DFT results

Crystal	Symmetry	Case	experimental value	Functional	Remark	Result
Zr2NbVO8F2	Cm	-	-	AM05	doubtful: it includes the strain energy of another functional's geometry	ΔHf -3.03 eV per atom
Ta3NbO6	P-1	-	-	DFT-r2SCAN	-	V/N 13.7 Å^3/atom
ScFeC2	P4/nmm	-	-	PET-OMat-S (machine-learned potential)	-	ΔHf -0.34 eV per atom
PtRh3Al4	Im-3m	-	-	DFT-HSE06	-	calculated energy band gap 0.00 eV
RhCo3C	Pm-3m	on the lattice of RhCo3N	-	DFT-r2SCAN	-	density of electronic states g(E) within roughly 0.2 eV on either side of the Fermi level 0.823 states/eV per atom; near-EF spin polarization -68.99 %; max. atomic spin moment ms 1.818 μB
Ba2IrZnS6	Fm-3m	-	-	DFT-r2SCAN	-	V/N 22.3 Å^3/atom
AsNO	I212121	-	-	DFT (LDA)	-	V/N 14.6 Å^3/atom
Pd2AuTe6	P-31m	-2.4% biaxial strain parallel to (0001)	-	DFT-r2SCAN	-	V/N 24.9 Å^3/atom
TiCoCu	I4mm	at p = 7.5 GPa	-	SevenNet-l3i5 (machine-learned potential)	-	V/N 12.1 Å^3/atom
Mg5HgSSe5	R3	-	-	DFT-r2SCAN	-	reciprocal of the direction-averaged inverse hole effective mass 0.559 mₑ
Sr2TeSeV4O16	C2/m	-	-	MACE-MPA-0+D3(BJ) (machine-learned potential)	-	V/N 15.4 Å^3/atom
Cu2HgSiS2TeSe	P1	-	-	DFT-HSE06	-	maximum first-shell bond length around tellurium 2.744 angstrom
RhBiSe	P213	at p = 3 GPa	-	DFT-PBEsol	-	electron effective mass 0.35 mₑ
La4Al3Ga	C2/m	-	-	rVV10	doubtful: it includes the strain energy of another functional's geometry	ΔHf -0.42 eV per atom
NbPtAg3Pd	C2/m	-	-	r2SCAN-L	-	calculated energy band gap 0.00 eV
Sn2BiInSe2S3	Cm	-	-	DFT-PBEsol	-	strong optical absorption onset E_onset at 10 μm⁻¹ 0.821 eV; reflectance at 589 nm 48.51 %; index of refraction at 589 nm 3.969; extinction coefficient k at 589 nm 2.479; index of refraction at 193 nm 1.213; extinction coefficient k at 193 nm 1.638
Sn2HgSeTe2	I4/mmm	-	-	DFT-PBEsol	without LO-TO splitting	highest Γ-point phonon frequency 142 cm⁻¹
Ti7InN2	Fm-3m	-	-	DFT-HSE06	without LO-TO splitting	highest Γ-point phonon frequency 614 cm⁻¹
NbCu3	Fm-3m	-	-	DFT-r2SCAN	-	elastic constant C44 101.0 GPa; Poisson's ratio (Hill) 0.361
Ga8N3As4Sb	P3m1	-	-	MACE-MPA-0 (machine-learned potential)	without LO-TO splitting	highest Γ-point phonon frequency 498 cm⁻¹
Cs2CuAuCl6	I4/mmm	-	-	DFT-PBEsol	doubtful	electron effective mass 0.22 mₑ
Cu2CdSnSe4	Aem2	-	-	TASK	-	density of electronic states g(E) within roughly 0.4 eV on either side of the Fermi level 0.272 states/eV per atom
Kr	Im-3m	-	-	PET-MAD-S 1.6+D3(BJ) (machine-learned potential)	-	structural energy difference ΔE relative to the fcc phase -3.00 meV/atom
Nb5Si3	I4/mcm	-3.6% biaxial strain parallel to (110)	unstrained Nb5Si3 (I4/mcm): volume 15.91 Å³/atom (diffraction)	DFT-r2SCAN	-	V/N 15.3 Å^3/atom
Nb3NiO8	Cm	-	-	DFT (LDA)	-	density of electronic states g(E) within roughly 0.4 eV on either side of the Fermi level 0.311 states/eV per atom; near-EF spin polarization -49.08 %; max. atomic spin moment ms 1.410 μB
anatase TiO2	-	-	band gap 3.2 eV (anatase)	DFT-HSE06	-	calculated energy band gap 3.70 eV
Hg3Ag	Pmm2	on the lattice of Au3Ag	-	DFT-r2SCAN	doubtful	avg. Fermi velocity vF 13.27 10⁵ m/s
NiPd7Al8	Cm	-	-	PET-OMat-S (machine-learned potential)	-	lowest zone-center optical phonon frequency (negative if imaginary) 60.89 cm⁻¹
Ga2B2As3Sb	P3m1	+1% biaxial strain parallel to (10-10)	-	PBEsol+D3(BJ)	-	calculated energy band gap 0.00 eV
In3BN2P2	P3m1	at p = 1.5 GPa	-	DFT-r2SCAN	-	cell parameter a 3.571 angstrom; lattice constant c 12.19 angstrom; mass per unit volume 5.492 g/cm³; ⟨dNN⟩ 2.039 angstrom; shortest B–X distance (X in the first shell) 1.537 angstrom; maximum first-shell bond length around boron 1.537 angstrom
RbKNaAgF6	F-43m	-	-	DFT (LDA)	-	V/N 14.6 Å^3/atom
Ti2CSb	P63/mmc	-	-	HISS	-	density of electronic states g(E) within roughly 0.2 eV on either side of the Fermi level 0.496 states/eV per atom